HSE06 predicts that KBS3 in P2_1/c has a calculated band gap of 3.4 eV.

r²SCAN gives MnFe2B4 in Immm a calculated band gap of 0.0 eV.

HSE06 gives Pa2AmO6 in P-3m1 a calculated band gap of 0.0 eV.

r²SCAN predicts that SrCaAg10 in Pmmm has a calculated band gap of 0.0 eV.

HSE06 predicts that Zn3Al24O40 in Cm has a calculated band gap of 0.0 eV.

HSE06 gives C19H25NO8 in P1 a calculated band gap of 4.3 eV.

r²SCAN gives BiNbSe in C2/m a calculated band gap of 0.0 eV.

HSE06 gives BiMnSe2Cl in C2/m a calculated band gap of 1.9 eV.

r2SCAN+rVV10 gives U2Se3S in C2/m a calculated band gap of 0.1 eV.

HSE06 gives CuHg2GaS4 in I-4 a calculated band gap of 1.0 eV.

r²SCAN predicts that HfTiCSe in P-6m2 has a calculated band gap of 0.0 eV.

HSE06 predicts that Au6InAl in C2/m has a calculated band gap of 0.0 eV.

HSE06 gives Cs2NaAlP2 in Ibam a calculated band gap of 2.3 eV.

r²SCAN predicts that CuScSe2 in P2/m has a calculated band gap of 0.6 eV.

HSE06 gives LaTaO4 in I4_1/a a calculated band gap of 6.4 eV.

HSE06 predicts that (H5O2)2(SO4) in P-421c has a calculated band gap of 7.5 eV.

r²SCAN predicts that Mg2Ni3Si in P63/mmc has a calculated band gap of 0.0 eV.

HSE06 predicts that HoAcO3 in Pnma (remark: 4f levels left out) has a calculated band gap of 5.8 eV.

HSE06 gives CsRuV2O8 in C2/m a calculated band gap of 2.2 eV.

HSE06 gives CsKIBr in R3m a calculated band gap of 4.9 eV.

HSE06 gives Ag5CuS3 in C2/m a calculated band gap of 0.6 eV.

HSE06 gives YSbSe3 in P2_1/m a calculated band gap of 1.3 eV.

HSE06 predicts that Ag2RuF8 in C2/m has a calculated band gap of 0.0 eV.

HSE06 predicts that SrYCuTe3 in Pnma has a calculated band gap of 1.2 eV.

HSE06 gives Rb4CeDy3S8 in R-3m (remark: 4f levels left out) a calculated band gap of 2.8 eV.

HSE06 predicts that CePmCl5 in P2_1/m (remark: 4f levels left out) has a calculated band gap of 1.0 eV.

In experiments on GdAl3(BO3)4 (R32), the optical gap is 7.08 eV (UV transmission cut-off edge). HSE06 predicts that GdAl3(BO3)4 in C2 has a calculated band gap of 7.1 eV.

HSE06 gives Mn(SCN)2·4H2O in P2_1/c a calculated band gap of 5.0 eV.

r²SCAN gives ScPd8Cu2 in C2/m a calculated band gap of 0.0 eV.

r²SCAN gives TiFeIr4Zn2 in P4/mmm a calculated band gap of 0.0 eV.

HSE06 gives MgIr2O6 in P4_2/mnm a calculated band gap of 1.0 eV.

HSE06 predicts that C6H2N2S2 in P-1 has a calculated band gap of 2.9 eV.